We ran DFT-r2SCAN on CdYbGe in P-62m, no. 189 and found that its magnetic moment is 0.00 μB per atom.
We ran DFT-r2SCAN on zinc difluoride in Pbcn, no. 60 and found that its volume is 11.3 Å³ per atom. In experiments on ZnF2 (P42/mnm), the volume is 11.55 Å³/atom (diffraction).
When TiCaNa2O4 in I-42m, no. 121 is calculated with at 0 K, r2SCAN, the largest clamped Pockels coefficient r is 2.55 pm/V, the largest clamped n³r over the permittivity along the field is 1.91 pm/V and the clamped n³r in the best direction is 12.1 pm/V.
We ran DFT-r2SCAN on ZrIrSn in P-62m and found that its formation energy is -0.81 eV per atom.
When AgLa4LiO8 in Cmmm, no. 65 is calculated with DD-r2SCANH with spin-orbit coupling, the excess of the least direct gap over the band gap by DD-r2SCANH is 0.23 eV.
When Li3ScB2O6 in P2_1/c, no. 14 is calculated with DFT-r2SCAN, the electronic permittivity is 2.94, the lowest optical vibration at Γ is 96 cm⁻¹, the highest vibration at Γ, with the longitudinal shift is 1398 cm⁻¹ and the mean frequency of the polar vibrations is 250 cm⁻¹.
We ran optB86b-vdW on PtPdTe3 in R-3m, no. 166 and found that its volume is 24.0 Å³ per atom.
When Hg3Ge3Si5O17 in P1, no. 1 is calculated with DFT-r2SCAN, the volume is 17.0 Å³ per atom.